## Ru₂Co₈In₅Ga in I4/mmm
WC results
magnetic moment: 0.61 Bohr magnetons per atom

## MnFe8Pt2Pd in Amm2, +4.5% shear strain between [001] and [010]
r²SCAN results
remark: not the ground state
magnetic moment: 2.38 Bohr magnetons per atom

## Tl₂LiMnH₆ in P3̄m1, at 6 GPa
PBEsol results
magnetic moment: 0.20 Bohr magnetons per atom

## Mn₂NiAl₃ in P4/mmm
BLYP results
magnetic moment: 0.70 Bohr magnetons per atom

## V₄Rh₄As₃P in Pm, on the lattice of Nb4Rh4As3P
r²SCAN results
magnetic moment: 0.57 Bohr magnetons per atom

## TlCrO₂Cl₂ in Pmm2, spins alternating (001) planes
rVV10 results
magnetic moment: 0.00 Bohr magnetons per atom

## Hf₂MnCo₃ in R3̄m, -1% biaxial strain in the (0001) plane
PBEsol results
magnetic moment: 0.38 Bohr magnetons per atom

## V₃CoNi₃Si₅ in R3m
r²SCAN results
magnetic moment: 0.16 Bohr magnetons per atom

## AgCo4Ni3 in P3m1
AM05 results
magnetic moment: 1.03 Bohr magnetons per atom

## BaSrCaFeO₆ in I4̄m2
PBEsol results
magnetic moment: 0.40 Bohr magnetons per atom

## FePdS2 in P-6m2, at 8 GPa
r²SCAN results
remark: doubtful
magnetic moment: 0.60 Bohr magnetons per atom

## Mn₇Ga₂O₆ in C2/m
vdW-DF-C09 results
magnetic moment: 1.67 Bohr magnetons per atom

## Mn₃P in I4̄
BEEF-vdW results
remark: doubtful
magnetic moment: 0.23 Bohr magnetons per atom

## Y₂ZnMnO₆ in C2/m, spins ferromagnetic
optB88-vdW results
magnetic moment: 0.30 Bohr magnetons per atom

## NiPd3 in P4/nmm
WC results
magnetic moment: 0.26 Bohr magnetons per atom

## CrAl₃ in I4/mmm
SOGGA11 results
remark: not the ground state
magnetic moment: 0.45 Bohr magnetons per atom

## RbErS₂ in R3̄m, +2% uniaxial strain along [1-100]
HSE06 results
magnetic moment: 0.75 Bohr magnetons per atom

## SrEuPd₄Sn₄ in P4mm
PBEsol results
magnetic moment: 0.69 Bohr magnetons per atom

## Fe₂CoNi₅ in Pmmm, +2.4% uniaxial strain along [001], other dimensions held
PBEsol results
magnetic moment: 1.29 Bohr magnetons per atom

## Pd3Co2In2 in C2/m
BEEF-vdW results
magnetic moment: 0.49 Bohr magnetons per atom

## RuPd₂Au₆ in Immm
r²SCAN results
remark: doubtful
magnetic moment: 0.31 Bohr magnetons per atom

## Mn2Ga5 in P4/mbm, +3.6% biaxial strain in the (110) plane
r²SCAN results
magnetic moment: 0.85 Bohr magnetons per atom
experiment: unstrained Mn2Ga5 (P4/mbm): saturation moment per atom 0.3871 μB (magnetisation measurement)

## CdMnGe in P4/nmm, on the lattice of CdMnSi
r²SCAN results
magnetic moment: 0.00 Bohr magnetons per atom

## Co₂Ru₄Ni₆Cu₃ in C2/m, -2.25% uniaxial strain along [010], other dimensions held
HSE12 results
remark: doubtful: the cell isn't fully relaxed
magnetic moment: 0.86 Bohr magnetons per atom

## CoCuAuAgSn₄ in Cm
r²SCAN results
magnetic moment: 0.09 Bohr magnetons per atom

## CoNi₃ in I4/mmm
r²SCAN-L results
magnetic moment: 0.90 Bohr magnetons per atom
experiment: Co0.25Ni0.75 (alloy, Fm-3m): saturation moment per atom 0.89 μB

## Eu₃GaSn₂Sb in Cmce
PBE+U results
magnetic moment: 3.12 Bohr magnetons per atom

## MgV2O5 in Cmcm, +1.2% uniaxial strain along [001]
HSE06 results
magnetic moment: 0.25 Bohr magnetons per atom

## KRuBi2O6 in R3, -3.6% biaxial strain in the (0001) plane
HSE06 results
magnetic moment: 0.30 Bohr magnetons per atom

## NiRh₃Co₄ in P4mm, -2.25% uniaxial strain along [110]
r²SCAN results
magnetic moment: 1.29 Bohr magnetons per atom

## K₂CrAs₂O₈ in Pba2
r²SCAN results
magnetic moment: 0.15 Bohr magnetons per atom

## MnPtCuAl in F4̄3m, spins tetrahedral
PBEsol results
magnetic moment: 0.00 Bohr magnetons per atom